DFT results

vdW-DF-C09 gives Mg2Si in Fm-3m (+2% uniaxial strain along [111], other dimensions held) a calculated smallest valence-to-conduction band gap at the same k-point of 1.714 eV. In experiments on unstrained Mg2Si (Fm-3m), the smallest direct gap is 2.17 eV (roughly, at 77 K, by reflectivity).
HSE12+SOC predicts that CdCu2S2Se2Sn in No. 42 has a calculated band gap of 1.15 eV.
DFT-PBEsol gives TaVSn in Imma (remark: without LO-TO splitting) a highest optical phonon frequency at Γ of 390 1/cm.
PBEsol+SOC gives IrMnNiTa in No. 47 (fixed VMnIrNi cell) a DOS within ~0.2 eV of EF of 0.868 states/eV per atom, a maximum atom-resolved spin moment of 1.970 Bohr magnetons and a maximum on-site orbital magnetic moment (absolute value) of 0.026 Bohr magnetons.